rock-salt nickel(II) oxide, +1% biaxial strain parallel to (001)
functional: PBEsol
remark: not the ground state
density: 7.078 g/cm³
mean distance to the nearest neighbour: 2.033 Å
shortest distance from Ni to its first shell of neighbours: 2.033 Å
longest distance from Ni to its first shell of neighbours: 2.076 Å
strain normal to the (001) plane: -1.063 %
experiment: unstrained NiO (Fm-3m): density 6.67 g/cm³ (slightly nickel-deficient)

NiPd [P-6m2]
functional: PBEsol
density: 10.75 g/cm³
mean distance to the nearest neighbour: 2.591 Å
lattice constant a: 2.655 Å
lattice constant c: 4.177 Å
mean distance from the Pd site to its 12 nearest neighbours: 2.623 Å

Ru2Cu2Al [I4/mmm]
functional: PBE
density: 9.041 g/cm³
mean distance to the nearest neighbour: 2.537 Å
lattice constant a: 2.995 Å
lattice constant c: 14.59 Å
mean distance from the Ru site to its 8 nearest neighbours: 2.592 Å

ordered Hf0.25Zr0.25Ti0.5S2 [Pmm2]
functional: PBEsol
density: 4.085 g/cm³
mean distance to the nearest neighbour: 2.412 Å
lattice constant a: 4.917 Å
lattice constant b: 4.922 Å
lattice constant c: 10.45 Å
mean distance from the S site to its 3 nearest neighbours: 2.459 Å

CsCl-type LiAu [Pm-3m], +2% biaxial strain in the (111) plane
functional: r2SCAN
density: 11.26 g/cm³
strain normal to the (111) plane: -0.999 %

1T-titanium diselenide
functional: PBE+D3(BJ)
density: 5.546 g/cm³
mean distance to the nearest neighbour: 2.542 Å
lattice constant a: 3.482 Å
lattice constant c: 5.871 Å
mean distance from the Ti site to its 6 nearest neighbours: 2.542 Å
experiment: density 5.26 g/cm³ (hexagonal), a = 3.539, c = 6.008 Å (1T high-temperature phase, single crystal, 300 K, synchrotron single-crystal XRD)

Al6N5As [R32]
functional: r2SCAN+rVV10
density: 2.975 g/cm³
mean distance to the nearest neighbour: 1.857 Å
lattice constant a: 5.668 Å
lattice constant c: 18.47 Å
mean distance from the Al site to its first shell of neighbours: 1.833 Å

silicon carbide (SiC) [Pmma]
functional: PBEsol
density: 3.135 g/cm³
mean distance to the nearest neighbour: 1.855 Å
lattice constant a: 2.787 Å
lattice constant b: 2.558 Å
lattice constant c: 11.92 Å
mean distance from the C site to its 4 nearest neighbours: 1.652 Å
experiment: SiC (phase not stated): density 3.217 g/cm³ (298 K)

Ga3N2Sb [P3m1]
functional: PBEsol
density: 6.189 g/cm³
mean distance to the nearest neighbour: 2.077 Å
lattice constant a: 3.155 Å
lattice constant c: 22.34 Å
mean distance from the Sb site to its 4 nearest neighbours: 3.047 Å

HfTaSiGe [Pmmm]
functional: PBE
density: 11.03 g/cm³
mean distance to the nearest neighbour: 2.666 Å
lattice constant a: 3.755 Å
lattice constant b: 4.845 Å
lattice constant c: 7.618 Å
mean distance from the Hf site to its 4 nearest neighbours: 2.691 Å

ordered GaTe0.5Se0.25S0.25 [P3m1]
functional: PBE+D3(BJ)
density: 5.064 g/cm³
mean distance to the nearest neighbour: 2.494 Å
lattice constant a: 3.900 Å
lattice constant c: 16.06 Å
mean distance from the Ga site to its 4 nearest neighbours: 2.524 Å

ordered InSb0.5As0.5 [P-4m2]
functional: PBE
density: 5.375 g/cm³
mean distance to the nearest neighbour: 2.747 Å
lattice constant a: 4.533 Å
lattice constant c: 6.409 Å
mean distance from the Sb site to its 4 nearest neighbours: 2.838 Å